DFT results

compound & space group & case & functional & remark & result & observed \\
\hline
AlSiP & R3m & +1.5% biaxial strain in the (11-20) plane & HSE06 & - & calculated min. direct gap 2.526 eV & - \\
Na2Li2Cd2Se3S & C2 & - & HISS+SOC & - & calculated min. direct gap 2.300 eV & - \\
AsNO & P32 & - & r²SCAN & - & calculated min. direct gap 3.151 eV & - \\
Mg2Hg2Se3Te & P3m1 & +2% biaxial strain in the (0001) plane & GW (G₀W₀@HSE06) & - & calculated min. direct gap 1.002 eV & - \\
GaGeP & P3m1 & +1.5% shear strain between [0001] and [11-20] & HSE06 & - & calculated min. direct gap 1.499 eV; elastic strain energy 0.752 meV atom⁻¹; tangential stress 0.755 GPa & - \\
stannic sulfide (SnS2) & Pnnm & - & HSE06 & - & calculated min. direct gap 1.024 eV & SnS2 (P-3m1): smallest direct gap 2.88 eV (optical measurement) \\
Hg4MgS4Se & R3m & - & mBEEF & - & calculated min. direct gap 0.285 eV & - \\
ZnTe & F-43m & - & SOGGA & - & calculated min. direct gap 1.319 eV & band gap 2.26 eV (bulk) \\
CsNaHgSe2 & I-4m2 & - & r2SCAN0 & - & calculated min. direct gap 2.191 eV & - \\
mercury dibromide (HgBr2) & P3m1 & - & DD-r2SCANH & - & calculated min. direct gap 3.355 eV & HgBr2 (Cmc21): band gap 3.3 eV \\
SnSi5C6 & P3m1 & -0.8% biaxial strain in the (0001) plane & GFN1-xTB (tight binding) & - & calculated min. direct gap 2.483 eV & - \\
AsS2 & C2/m & - & SCAN+rVV10 & - & calculated min. direct gap 1.278 eV & - \\
LiCu2BiS4 & I-42m & -1.5% biaxial strain in the (001) plane & HSE06 & doubtful & calculated min. direct gap 0.223 eV & - \\
Ca3SiO & Imma & -3.6% uniaxial strain along [010] & HSE06 & - & calculated min. direct gap 0.291 eV; elastic strain energy 11.28 meV atom⁻¹; uniaxial tensile stress (negative in compression) -5.069 GPa & unstrained Ca3SiO (Imma): band gap 0.87 eV (powder, diffuse reflectance) \\
BaV2PdO8 & P-3 & - & HSE06 & - & calculated min. direct gap 3.457 eV & - \\
CuAgZnSiTe4 & I-4 & - & GGA-PBEsol & doubtful: the gap is so narrow that the bands may be crossed or inverted & calculated min. direct gap 0.107 eV & - \\